DFT results

Within optB86b-vdW, the (110) WFe<sub>2</sub>Al surface in P4/mmm (16.1 Å film) is found to have an electron work function of 4.90 eV.
Co substituting for Rh (site 1 of 3) in Sc2Ir3Rh3B4 in P2/m (1 in 6) was studied in BEEF-vdW, where its density of states N(E) averaged over approximately E<sub>F</sub> ± 0.4 eV equals 0.426 states/eV per atom.
Within LDA, a neutral S interstitial in La4Cu4O4SSe3 in P4mm (32-atom cell, from the pure elements) (remark: doubtful: it includes the strain energy of another functional's geometry) is found to have a ΔE<sub>f</sub> of 0.55 eV.
Within MS0, the (010) MgCuInTe<sub>3</sub> surface in Cm (8.9 Å film) (remark: doubtful: it includes the strain energy of another functional's geometry) is found to have an E<sub>surf</sub> of 0.33 J/m^2.
WHfTe<sub>2</sub>S<sub>2</sub> in Cm was studied in rev-vdW-DF2 (remark: doubtful: it includes the strain energy of another functional's geometry), where its formation energy from the elements equals -0.74 eV atom⁻¹.
Within HSE06, the (110) surface of MgMnBi2S4Br2 in C2/m (11.1 Å film) (remark: not the ground state) is found to have an E<sub>surf</sub> of 0.32 J/m^2.
the (100) NaPSe<sub>3</sub> surface in P-1 (11.8 Å film) was studied in HSE06, where its calculated E<sub>gap</sub> equals 2.32 eV.
Within vdW-DF-cx, a freestanding sheet of CaTlI<sub>3</sub> in P2<sub>1</sub>/m (4 layers) is found to have an ionization potential of 5.76 eV.
Within r2SCAN, a film, in (001) orientation, of MgLa<sub>3</sub>Al (about 11 Å thick ({110} on the underlying tetragonal axes)) is found to have a calculated E<sub>gap</sub> of 0.00 eV.
Within SevenNet-l3i5 (machine-learned potential), a neutral C vacancy in Ti2GaC in R-3m (28-atom cell, from the pure elements) is found to have a ΔE<sub>f</sub> of 2.74 eV.
Within SevenNet-0 (machine-learned potential), a neutral Co vacancy in RuRh2Co in P4/mmm (32-atom cell, from the pure elements) is found to have a ΔE<sub>f</sub> of 0.78 eV.
the (100) BaCuAlSi<sub>2</sub> surface in I-4m2 (4.3 Å film) was studied in LDA (remark: doubtful: it includes the strain energy of another functional's geometry), where its E<sub>surf</sub> equals 0.96 J/m^2.
the (110) HfZrRuRh surface in F-43m (4.6 Å film) was studied in HSE06, where its electron work function equals 3.96 eV.
A neutral P<sub>Ga</sub> center in GaAl<sub>3</sub>P<sub>2</sub>As<sub>2</sub> in Amm2 (32-atom cell) was studied in r2SCAN, where its total magnetization of the cell equals 0.002 μB and its largest on-site spin moment equals 0.000 μB.
Within GW (G0W0 from PBE), ordered ZnS₀.₂₅Te₀.₂₅Se₀.₅ in Pm, no. 6 is found to have a median photon energy hν for optical transitions of 6.264 eV.
Within HSE06, the (110) SrScAgSSe<sub>2</sub> surface in Cmcm (11.5 Å film) is found to have an electron affinity of 3.06 eV.
Within TASK, a neutral H vacancy (site 3 of 3) in LiH3NI in P21 (24-atom cell) is found to have a total magnetization of the cell of 1 μB.
Mn substituting for Mo in Mo3Al2C in P4132 (1 in 12) was studied in PBEsol, where its substitution energy equals 0.03 eV.
A Sr<sub>Y</sub> center in YCuSe<sub>2</sub> in P2<sub>1</sub>/c (1 in 8) was studied in HSE06, where its calculated largest energy gap near the Fermi level equals 1.796 eV and its calculated E<sub>gap</sub> (HOMO-LUMO) equals 0.000 eV.
the (001) FePt<sub>2</sub> surface in I4/mmm (11.3 Å film) was studied in HSEsol, where its density of states N(E) averaged over approximately E<sub>F</sub> ± 0.2 eV equals 0.428 states/eV per atom, its spin polarisation in the vicinity of the Fermi level equals -32.70 % and its largest on-site spin moment equals 3.545 μB.
the (10-11) Pu<sub>2</sub>O<sub>3</sub> surface in P-3m1 (8.5 Å film) was studied in MACE-MPA-0 (machine-learned potential), where its E<sub>surf</sub> equals 0.83 J/m^2.
As measured, undoped Th3As4 (I-43d) has a band gap of 0.43 eV (experimental value quoted from the Gmelin handbook). Within TASK, a Sn<sub>As</sub> center in Th3P4-type Th<sub>3</sub>As<sub>4</sub> (1 in 16) is found to have a calculated largest energy gap near the Fermi level of 0.293 eV and a calculated E<sub>gap</sub> (HOMO-LUMO) of 0.000 eV.
A neutral Zr<sub>Hf</sub> center in HfZrAuAg in P4mm (32-atom cell, from the pure elements) was studied in r2SCAN, where its ΔE<sub>f</sub> equals -0.03 eV.
Within PBEsol, Cd3SbBr3 in Pm is found to have a calculated largest energy gap near the Fermi level of 0.514 eV and a calculated E<sub>gap</sub> (HOMO-LUMO) of 0.514 eV.